{"compound": "D019 InNi3", "system": "-0.8% uniaxial strain along [0001]", "method": "HSE06", "remark": "doubtful", "elastic strain energy [meV atom⁻¹]": 0.344, "uniaxial stress σ (positive in tension) [GPa]": -1.349}
{"compound": "Fe5GaAl2", "space_group": "P4/mmm", "method": "SevenNet-0 (machine-learned potential)", "mean atomic volume [Å3/atom]": 12}
{"compound": "CoGePtSi", "space_group": "P4mm", "system": "on the lattice of PtTiGeSi", "method": "HSE06", "remark": "doubtful: differences from other cells or methods may come from unequal k-meshes, smearings or other settings", "shear modulus (VRH average) [GPa]": 30.23, "Hill Young's modulus EH [GPa]": 80.32, "c11 [GPa]": 111.4, "c12 [GPa]": 81.03, "c13 [GPa]": 60.57, "c33 [GPa]": 89.14}
{"compound": "H6NiPdRb2", "space_group": "P-3m1", "method": "PBEsol", "formation energy [eV atom⁻¹]": -0.3}
{"compound": "C2H6Hg", "space_group": "P21/c", "system": "at 2 GPa", "method": "MS0", "calculated band gap [eV]": 4.5}
{"compound": "C14H14N4O6", "space_group": "P-1", "system": "-1.5% uniaxial strain along [100]", "method": "PET-MAD-S 1.6+D3(BJ) (machine-learned potential)", "frequency of the lowest Γ-point optical mode (negative values denote imaginary frequencies) [cm⁻¹]": 48.59}
{"compound": "Cu2Ga5Ti", "space_group": "I4/mmm", "method": "r2SCAN", "ρ_calc [g/cm³]": 7.574, "⟨dNN⟩ [Å]": 2.618, "a-axis length [Å]": 3.834, "c [Å]": 15.62, "mean distance d_avg of the 12 nearest atoms from the Cu site [Å]": 2.652}
{"compound": "WMo3S6Se2", "space_group": "Imm2", "system": "+1.8% shear strain between [001] and [100]", "method": "r2SCAN+D3(BJ)", "electron effective mass m* [m₀]": 0.62}
{"compound": "C6H6Se6", "space_group": "P21/c", "system": "on the lattice of C6H6S6", "method": "optPBE-vdW", "remark": "doubtful", "electron effective mass m* [m₀]": 1.25}
{"compound": "CSi4Sn", "space_group": "Imm2", "system": "-2.4% biaxial strain in the (001) plane", "method": "r2SCAN", "maximum first-shell bond length around silicon [Å]": 2.532, "out-of-plane strain normal to (001) [%]": 2.317}
{"compound": "LuScSi", "space_group": "I4/mmm", "system": "-3% biaxial strain in the (001) plane", "method": "LDA", "calculated band gap [eV]": 0.0}
{"compound": "CdPbSTe", "space_group": "R3m", "method": "TASK", "calculated band gap [eV]": 0.8}
{"compound": "MnCo2Ni9", "space_group": "P4/mmm", "method": "PET-OMat-S (machine-learned potential)", "shear modulus (VRH average) [GPa]": 92.26, "Hill Young's modulus EH [GPa]": 237.2, "c11 [GPa]": 258.3, "c12 [GPa]": 147.1, "c13 [GPa]": 147.5, "c33 [GPa]": 257.3}
{"compound": "BaLaTi2N5", "space_group": "P4/mmm", "method": "r2SCAN", "mean density of states in a window of roughly ±0.2 eV centred on EF [states/eV per atom]": 0.587, "shear modulus (VRH average) [GPa]": 64.43, "Hill Young's modulus EH [GPa]": 170.0, "c11 [GPa]": 266.1, "c12 [GPa]": 140.1, "c13 [GPa]": 93.25}
{"compound": "LaAlP2O6", "space_group": "R-3m", "system": "on the lattice of LaAlB2O6", "method": "PBEsol", "remark": "doubtful", "electron effective mass m* [m₀]": 3.45}
{"compound": "C4H3F2N", "space_group": "Pbca", "system": "at 3 GPa", "observed": "C4H3F2N (Pbca) at ambient pressure: volume = 10.40 Å³/atom (120 K, diffraction)", "method": "rVV10", "mean atomic volume [Å3/atom]": 9}